Computed values

w-indium nitride, (11-20) slab, thickness t = 5.4 Å
functional: HSEsol
calculated direct gap Eg,dir: 1.185 eV
measured: bulk InN (P63mc): band gap 0.7 eV (photoluminescence)

scheelite-type CaZnF4, (001) slab, thickness t = 8.2 Å
functional: HSE06@PBE
calculated direct gap Eg,dir: 7.516 eV

Ge4SSe3 (space group Pmc21, #26), freestanding sheet, layer number N = 1
functional: HSE06@PBE
calculated direct gap Eg,dir: 1.833 eV

Al3BiAsSb (space group P3m1, #156), (11-20) slab, thickness t = 4.3 Å
functional: DFT-HSE06
calculated direct gap Eg,dir: 2.300 eV

Sn2SiGe3 (space group Cm), (010) surface, 4.2 Å film, hydrogen-capped
functional: DFT-PBEsol
calculated direct gap Eg,dir: 1.949 eV

wurtzite HgTe (space group P63mc), (10-10) surface, 15.9 Å film
functional: DFT-HSE06
calculated direct gap Eg,dir: 0.738 eV
measured: bulk HgTe (zincblende, F-43m): band gap 0.0 eV (298 K, zero-gap, direct)

PbSiCS (space group R3m, #160)
functional: PBE+D3(BJ)
calculated direct gap Eg,dir: 0.499 eV

silver tetrachloroaluminate (AgAlCl4) (space group C2/m, #12), freestanding sheet, layer number N = 1
functional: HSE06@PBE
calculated direct gap Eg,dir: 4.941 eV

Janus SnSSe (space group P3m1), sheet, 1 layer
functional: r2SCAN+D3(BJ)
calculated direct gap Eg,dir: 1.751 eV

Zn2SeTe (space group P3m1, #156), (11-20) slab, thickness t = 4.2 Å
functional: r2SCAN+D3(BJ)
calculated direct gap Eg,dir: 3.204 eV
measured: bulk ZnSe0.5Te0.5 (alloy, F-43m): band gap 2.3 eV

CsRbO2 (space group Imm2, #44), (100) slab, thickness t = 8.4 Å
functional: HSE06@PBE
calculated direct gap Eg,dir: 2.351 eV

Hg2ZnS2Se (space group P3m1, #156), (11-20) slab, thickness t = 10.4 Å
functional: DFT-PBE
calculated direct gap Eg,dir: 0.781 eV

MgCdZn3S5 (space group R3m, #160), (11-20) slab, thickness t = 7.7 Å
functional: DFT-r2SCAN
calculated direct gap Eg,dir: 3.099 eV

SrS, (110) film, about 8 Å thick, with Ca for the outermost Sr
functional: optB88-vdW
calculated direct gap Eg,dir: 2.284 eV

K2Pb3C3O9F2 (space group P63/mmc, #194), freestanding sheet, 2-layer-thick film
functional: PBE+D3(BJ)
calculated direct gap Eg,dir: 3.113 eV

MgZnBr4 (space group C2/m, #12), freestanding sheet, 2-layer-thick film
functional: PBE+D3(BJ)
calculated direct gap Eg,dir: 3.532 eV

Na2HgO2 (space group I4/mmm, #139), (100) slab, thickness t = 6.9 Å
functional: HSE06@PBE
calculated direct gap Eg,dir: 2.432 eV

Pb2SSe (space group R-3m), (11-20) surface, 8.6 Å film
functional: DFT-HSE06
calculated direct gap Eg,dir: 1.947 eV
measured: bulk PbS0.5Se0.5 (alloy, Fm-3m): band gap 0.33 eV (300 K)

Sc2InN3 (space group P-3m1), (10-10) surface, 5.6 Å film
functional: DFT-PBEsol
calculated direct gap Eg,dir: 0.536 eV

In3GaN4 (space group Cm, #8), (010) slab, thickness t = 5.2 Å
functional: PBEsol+D3(BJ)
calculated direct gap Eg,dir: 0.510 eV

SnSi3C4 (space group P3m1, #156), (11-20) slab, thickness t = 8.0 Å
functional: HSE06@PBE
calculated direct gap Eg,dir: 1.095 eV

CdI2-type magnesium bromide (space group P-3m1, #164), freestanding sheet, 4-layer-thick film
functional: PBE+D3
calculated direct gap Eg,dir: 4.665 eV
measured: bulk MgBr2 (P-3m1): band gap 8.2 eV

bismuth oxyselenide (Bi2O2Se) (space group I4/mmm, #139), (101) slab, thickness t = 3.7 Å
functional: HSE06@PBE
calculated direct gap Eg,dir: 2.804 eV

NaSnP (space group P63mc, #186), (11-20) slab, thickness t = 9.8 Å
functional: DFT-PBEsol
calculated direct gap Eg,dir: 0.276 eV